Simulation summary

mBJ run on SnSe2 [I-42d] finished: calculated band-gap energy = 2.21 eV; vs experiment: SnSe2 (P-3m1): band gap 1.31 eV (indirect absorption edge at 5-300 K)
hybrid DFT (HSE06) run on HfBi2 [P4/nmm] finished: electronic density of states near the Fermi level (within about 0.4 eV) = 0.314 states/eV per atom, polycrystalline shear modulus in the Voigt-Reuss-Hill approximation = 34.05 GPa, VRH Young's modulus = 89.61 GPa, C11 = 115.3 GPa, C12 = 85.91 GPa, C13 = 42.91 GPa
DFT (LDA) run on AgCuCdSnSe₂S₂ [#5], superlattice period 1 + 1 finished: average volume per atom = 23.0 Å³/atom
rVV10 run on Zr2TiSnS2Se6 [Cm], 2 + 2 superlattice finished: electronic density of states near the Fermi level (within about 0.4 eV) = 0.240 states/eV per atom
DFT-PBEsol run on YLuBi₂O₈ [#2], superlattice period 2 + 2 finished: B_0 = 140 GPa
PBEsol+D3(BJ) run on CuAu-ordered CuInSe₂ finished: C44 = 30.30 GPa, ν (Hill average) = 0.359, v_L (polycrystal) = 4.058 km/s, S-wave velocity of the polycrystalline material = 1.903 km/s, Debye temperature from elastic constants = 223.1 K; vs experiment: CuInSe2 (I-42d): Poisson's ratio 0.35 (polycrystal, 295 K, from pulse-echo speeds of sound); CuInSe2 (chalcopyrite, I-42d): Debye temperature 218 K; CuInSe2 (diamond-like, I-42d): longitudinal speed of sound 3.77 km/s (literature experiment), transverse speed of sound 2.1 km/s (literature experiment)
hybrid DFT (HSE06) run on Ni₄AlGaSi₂Ge₄ [#1], superlattice period 2 + 2 finished: electronic density of states near the Fermi level (within about 0.4 eV) = 0.180 states/eV per atom
r²SCAN+rVV10 run on Na₄SiGeO₆ [#8], superlattice period 2 + 2 (remark: doubtful) finished: hole effective mass m_h* harmonically averaged over directions = 4.816 m_0